Computed values

Compound & Symmetry & System & Method & Remark & Result & expt. \\
\hline
H3 Lu1 O3 & P63, No. 173 & (11-20) biaxial strain, ε = -3% & PBEsol & - & c 3.318 Å; ρ_calc 6.819 g/cm^3; mean nearest-neighbour distance 1.168 Å; shortest Lu–X distance (X in the first shell) 2.281 Å; longest Lu bond length in the first coordination shell 2.768 Å; strain perpendicular to the (11-20) plane 4.478 % & - \\
Zr4S5SeTe2 & P3m1 & at 2 GPa & PBE+D3(BJ) & doubtful & c 24.11 Å & - \\
CoNi4Al5 & P4/mmm & -1% uniaxial strain along [100] & PBEsol & - & c 14.44 Å; ρ_calc 6.135 g/cm^3; mean nearest-neighbour distance 2.467 Å; shortest Al–X distance (X in the first shell) 2.456 Å; longest Al bond length in the first coordination shell 2.476 Å; average transverse strain 0.356 % & - \\
ordered Si0.5Ge0.5 & R-3m, No. 166 & uniaxial [11-20] strain of -2% & PBE & - & c 19.47 Å; ρ_calc 3.832 g/cm^3; mean nearest-neighbour distance 2.388 Å; shortest Ge–X distance (X in the first shell) 2.413 Å; longest Ge bond length in the first coordination shell 2.492 Å; average transverse strain 0.384 % & - \\
ordered Mg0.5Zn0.5O & P4/mmm, No. 123 & uniaxial [100] strain of -4.5% & PBEsol & - & c 4.307 Å; ρ_calc 5.402 g/cm^3; mean nearest-neighbour distance 2.085 Å; shortest Mg–X distance (X in the first shell) 2.085 Å; longest Mg bond length in the first coordination shell 2.153 Å; average transverse strain 1.196 % & - \\
ordered Ga0.5Al0.5N & P3m1, No. 156 & (10-10) biaxial strain, ε = +1% & PBEsol & - & c 15.43 Å; ρ_calc 4.678 g/cm^3; mean nearest-neighbour distance 1.920 Å; shortest N–X distance (X in the first shell) 1.910 Å; longest N bond length in the first coordination shell 1.977 Å; strain perpendicular to the (10-10) plane -0.626 % & - \\
Au1 Mn2 & Cmcm, No. 63 & - & PBEsol & doubtful & c 4.045 Å; longest Mn bond length in the first coordination shell 2.894 Å & - \\
Bi2Sb2Se3Te3 & R3m & +2% uniaxial strain along [11-20] & PBE+D3(BJ) & - & c 57.80 Å; ρ_calc 7.103 g/cm^3; mean nearest-neighbour distance 2.980 Å; shortest Sb–X distance (X in the first shell) 2.979 Å; longest Sb bond length in the first coordination shell 3.030 Å; average transverse strain -0.674 % & - \\
Os1 P1 Ti1 & P-62m, No. 189 & (10-10) biaxial strain, ε = -2% & r2SCAN & - & c 3.634 Å; ρ_calc 11.00 g/cm^3; mean nearest-neighbour distance 2.428 Å; shortest Os–X distance (X in the first shell) 2.344 Å; longest Os bond length in the first coordination shell 2.934 Å; strain perpendicular to the (10-10) plane 1.636 % & unstrained Os1 P1 Ti1 (ordered Fe2P type, P-62m): a = 6.285, c = 3.625 Å \\
As1 B2 N1 & P-6m2, No. 187 & - & rev-vdW-DF2 & doubtful & c 6.715 Å & - \\
O6 Sn1 Sr2 Ti1 & I4/m, No. 87 & (100) biaxial strain, ε = -3% & PBEsol & - & c 7.789 Å; ρ_calc 6.030 g/cm^3; mean nearest-neighbour distance 2.056 Å; shortest Sn–X distance (X in the first shell) 1.997 Å; longest Sn bond length in the first coordination shell 2.047 Å; strain perpendicular to the (100) plane 2.335 % & - \\
ordered HfS1.5Se0.5 & P3m1, No. 156 & - & PBE+D3(BJ) & doubtful & c 11.70 Å & - \\
As1 Ba1 P1 Pd2 & P4/mmm, No. 123 & (001) biaxial strain, ε = +1% & PBEsol & doubtful & c 11.30 Å & - \\
Cr1 Re2 & P-3m1, No. 164 & (10-10) biaxial strain, ε = -2.4% & PBE & - & c 6.404 Å; ρ_calc 17.11 g/cm^3; mean nearest-neighbour distance 2.594 Å; shortest Cr–X distance (X in the first shell) 2.594 Å; longest Cr bond length in the first coordination shell 2.759 Å; strain perpendicular to the (10-10) plane 2.291 % & - \\
Rb4GaVF12 & P-3m1 & -1.5% uniaxial strain along [0001] & PBEsol & doubtful & c 10.03 Å & - \\
As1 O6 Pb2 Ta1 & Amm2, No. 38 & - & PBEsol & doubtful & c 6.202 Å & - \\
Cd1 Li2 P2 Zn1 & P-4m2, No. 115 & uniaxial [100] strain of -2% & PBE & - & c 5.979 Å; ρ_calc 4.062 g/cm^3; mean nearest-neighbour distance 2.529 Å; shortest Zn–X distance (X in the first shell) 2.484 Å; longest Zn bond length in the first coordination shell 2.519 Å; average transverse strain 0.421 % & - \\
Li1 Mg6 Mn1 O8 & P4/mmm, No. 123 & (100) biaxial strain, ε = +1% & PBEsol & - & c 8.483 Å; ρ_calc 3.719 g/cm^3; mean nearest-neighbour distance 2.032 Å; shortest Li–X distance (X in the first shell) 2.084 Å; longest Li bond length in the first coordination shell 2.325 Å; strain perpendicular to the (100) plane -0.657 % & - \\
B2 Co3 Zr1 & P6/mmm, No. 191 & uniaxial [11-20] strain of +2% & PBEsol & - & c 2.957 Å; ρ_calc 7.934 g/cm^3; mean nearest-neighbour distance 2.161 Å; shortest B–X distance (X in the first shell) 2.033 Å; longest B bond length in the first coordination shell 2.043 Å; average transverse strain -0.613 % & unstrained B2 Co3 Zr1 (P6/mmm): a = 4.863, c = 3.043 Å (diffraction) \\
O9 Tl1 W3 & P6mm, No. 183 & (10-10) biaxial strain, ε = -2.4% & PBE & - & c 3.754 Å; ρ_calc 8.341 g/cm^3; mean nearest-neighbour distance 1.992 Å; shortest Tl–X distance (X in the first shell) 3.104 Å; longest Tl bond length in the first coordination shell 3.142 Å; strain perpendicular to the (10-10) plane 0.895 % & - \\
tetragonal strontium stannate & - & (100) biaxial strain, ε = +3% & r2SCAN & - & c 8.488 Å; ρ_calc 6.115 g/cm^3; mean nearest-neighbour distance 2.185 Å; shortest Sn–X distance (X in the first shell) 2.053 Å; longest Sn bond length in the first coordination shell 2.122 Å; strain perpendicular to the (100) plane -2.228 % & unstrained SrSnO3 (orthorhombic, Pnma): density 6.56 g/cm³ (powder, X-ray density) \\
Ba1 C1 F2 O3 Zn1 & P63/m, No. 176 & (10-10) biaxial strain, ε = -3% & PBEsol & - & c 9.480 Å; ρ_calc 5.220 g/cm^3; mean nearest-neighbour distance 1.736 Å; shortest Zn–X distance (X in the first shell) 1.995 Å; longest Zn bond length in the first coordination shell 2.027 Å; strain perpendicular to the (10-10) plane 2.681 % & unstrained Ba1 C1 F2 O3 Zn1 (P63/m): a = 4.852, c = 9.854 Å (diffraction) \\
Ba3 O9 Sn2 Ti1 & P4/mmm, No. 123 & (100) biaxial strain, ε = +1.6% & r2SCAN & - & c 12.44 Å; ρ_calc 6.654 g/cm^3; mean nearest-neighbour distance 2.201 Å; shortest Sn–X distance (X in the first shell) 2.027 Å; longest Sn bond length in the first coordination shell 2.130 Å; strain perpendicular to the (100) plane -0.996 % & - \\
wurtzite indium(III) antimonide & - & (10-10) biaxial strain, ε = -1% & PBE & - & c 7.623 Å; ρ_calc 5.449 g/cm^3; mean nearest-neighbour distance 2.858 Å; shortest Sb–X distance (X in the first shell) 2.858 Å; longest Sb bond length in the first coordination shell 2.867 Å; strain perpendicular to the (10-10) plane 0.728 % & InSb (P63mc): a = 4.571, c = 7.522 Å (nanostructure, X-ray diffraction); unstrained InSb (F-43m): density 5.76 g/cm³ (single crystal) \\